First-principles data

Compound; Symmetry; System; Functional; Remark; Result; experiment
U2SbAsSe2; P-4m2, no. 115; SL with (m, n) = (1, 1); LDA; doubtful: it includes the strain energy of another functional's geometry; formation energy from the elements -0.78 eV/atom; -
MoWNi6; P4/mmm, no. 123; SL with (m, n) = (1, 1); MACE-MPA-0 (machine-learned potential); -; bulk modulus 214 GPa; -
SrCaAu2Zn2; P2_1/c, no. 14; SL with (m, n) = (2, 2); r2SCAN; -; "average distance between Sr and its 16 nearest neighbours 3.447 Å; average distance between Ca and its 16 nearest neighbours 3.403 Å"; -
BaMg2Sb2; I4/mmm, no. 139; -; SG4; -; formation energy from the elements -0.73 eV/atom; -
Sc2VPO8; I-4m2; 1 + 1 superlattice; r2SCAN; -; electron effective mass 1.63 m_0; -
Ba2Ag4Zn2SiGe; Pmn2_1, no. 31; SL with (m, n) = (2, 2); PET-OMat-S (machine-learned potential); doubtful: it relaxed to a cell whose proportions differ from the given one's by over 8%; bulk modulus 51 GPa; -
TiCuAu; P6/mmm, no. 191; SL with (m, n) = (1, 1); PET-OMat-S (machine-learned potential); -; bulk modulus 135 GPa; -
VMo2; P-3m1, no. 164; -; HISS+SOC; -; D(E) averaged from about 0.4 eV below to about 0.4 eV above EF 0.417 states/eV per atom; -
ReAlSi; P4/nmm, no. 129; -; PBEsol; doubtful; hole conductivity effective mass (directional harmonic mean) 0.285 m_0; -
TaMoC2; P-6m2, no. 187; SL with (m, n) = (1, 1); optB88-vdW; -; D(E) averaged from about 0.4 eV below to about 0.4 eV above EF 0.518 states/eV per atom; -
Co2ZrSiGe; Cmme, no. 67; SL with (m, n) = (2, 2); BEEF-vdW; doubtful: it includes the strain energy of another functional's geometry; formation energy from the elements -0.59 eV/atom; -
Mn2Ga2Se5; -; nanosheet; HSE06; not the ground state; ionisation energy 4.52 eV; -
CoNiSn; Cmcm; -; PBEsol; -; V/N 13.3 Å3/atom; CoNiSn (P63/mmc): volume = 12.76 Å³/atom (diffraction)
MgCoPtSi2; Amm2, no. 38; SL with (m, n) = (2, 2); PBEsol; -; D(E) averaged from about 0.4 eV below to about 0.4 eV above EF 0.494 states/eV per atom; -
BaSrCaSnO; Pmmm, no. 47; SL with (m, n) = (3, 3); LDA; doubtful: it includes the strain energy of another functional's geometry; formation energy from the elements -1.74 eV/atom; -
TaNbS4; P-3m1, no. 164; SL with (m, n) = (2, 2); HSE06+D3(BJ); -; V/N 17.9 Å3/atom; -